Simulation summary

Crystal & Symmetry & System & Functional & Remark & Result & experimental value \\
\hline
NiCoAl2 & P4/mmm, no. 123 & - & PBEsol & - & volume 11.5 Å³ per atom & - \\
AgBiO2 & P4mm, no. 99 & - & vdW-DF2 & doubtful: it includes the strain energy of another functional's geometry & energy of formation -0.74 eV per atom & - \\
ZrTiSn2 & Pmn21, no. 31 & -2.25% biaxial strain in the (010) plane & PBEsol & - & energy relative to the unstrained cell 7.627 meV/atom; mean in-plane stress, positive in tension -2.495 GPa & - \\
cesium lead iodide & I4/mcm, no. 140 & +3.6% uniaxial strain along [100], other dimensions held & PBEsol & - & hole mass (harmonic mean over directions) 0.188 m_e; energy relative to the unstrained cell 3.712 meV/atom; uniaxial stress, positive in tension 0.703 GPa & - \\
yttrium orthoaluminate & Imma, no. 74 & +1% biaxial strain in the (001) plane & MACE-MPA-0 (machine-learned potential) & - & volume 10.6 Å³ per atom & unstrained YAlO3 (P63/mmc): volume 12.34 Å³/atom (diffraction) \\
BaSrHf2O6 & P4/mmm, no. 123 & - & PBEsol & doubtful & hole mass (harmonic mean over directions) 1.213 m_e & - \\
InGa2AlO6 & Cm, no. 8 & - & SevenNet-l3i5 (machine-learned potential) & - & bulk modulus 139 GPa & - \\
CrVO3 & R3c, no. 161 & - & PBEsol & - & lattice constant a 4.818 Å; lattice constant c 13.94 Å; density 5.367 g/cm³; mean distance to the nearest neighbour 1.937 Å & - \\
Al4PAs3 & Pmm2, no. 25 & - & PBEsol & - & shear modulus (Hill average) 40.82 GPa; Young's modulus (Hill average) 103.8 GPa; Poisson's ratio (Hill average) 0.272; Vickers hardness (empirical estimate) 6.164 GPa; longitudinal speed of sound in a polycrystal 6.206 km/s & - \\
La5Pb3Cl & P63/mcm, no. 193 & - & PBE+D3(BJ) & doubtful: it includes the strain energy of another functional's geometry & energy of formation -0.98 eV per atom & - \\
Mg3PAs & Pmm2, no. 25 & +1.5% biaxial strain in the (010) plane & SevenNet-l3i5 (machine-learned potential) & - & energy relative to the unstrained cell 3.553 meV/atom; mean in-plane stress, positive in tension 1.607 GPa & - \\
Ti5Ga4 & P63/mcm & -2.4% biaxial strain in the (0001) plane & r2SCAN & - & strain normal to the (0001) plane 1.462 % & - \\
TiTaWAl9 & Fmm2, no. 42 & - & PBEsol & doubtful: it includes the strain energy of another functional's geometry & energy of formation -0.30 eV per atom & - \\
titanium orthosilicate & Cmmm, no. 65 & +1.5% biaxial strain in the (010) plane & PET-MAD-S 1.6 (machine-learned potential) & without LO-TO splitting & top optical phonon 844 cm⁻¹ & - \\
MoPI & P-6m2, no. 187 & - & LDA & doubtful: it includes the strain energy of another functional's geometry & energy of formation 0.03 eV per atom & - \\
iron & Fm-3m, no. 225 & +1.6% biaxial strain in the (001) plane, other dimensions held & EAM (force field) & - & energy relative to the unstrained cell 4.231 meV/atom; mean in-plane stress, positive in tension 3.377 GPa & - \\
Mg4HfSiO8 & F-43m & - & MACE-MPA-0 (machine-learned potential) & - & energy of formation -2.98 eV per atom & - \\
GeSb2SeTe3 & R3m, no. 160 & - & optB88-vdW & - & calculated band gap 0.20 eV & - \\
Ge3Si & C2/m, no. 12 & +1.6% biaxial strain in the (100) plane, other dimensions held & GFN1-xTB (tight binding) & - & lowest optical phonon at the zone centre (negative if imaginary) 74.33 cm⁻¹ & - \\
vanadium pentoxide & I4/mmm, no. 139 & at 8 GPa & PBE+D2 & - & density of states within about 0.2 eV of the Fermi level 0.274 states/eV per atom & - \\
GeTi2O6 & C2 & - & PBE & doubtful & hole mass (harmonic mean over directions) 2.445 m_e & - \\
CsHgSbSe3 & Cmc21, no. 36 & -1% biaxial strain in the (100) plane & LDA & - & lattice constant a 4.246 Å; lattice constant b 15.09 Å; lattice constant c 10.99 Å; density 6.528 g/cm³; mean distance to the nearest neighbour 2.777 Å; shortest distance from Cs to its first shell of neighbours 3.491 Å & - \\
K2Ca2AsP & P4mm, no. 99 & - & PBE & - & mean electron mass 0.26 electron masses & - \\
Zr4CAs4 & I4/mmm, no. 139 & - & PBEsol & - & volume 25.8 Å³ per atom & - \\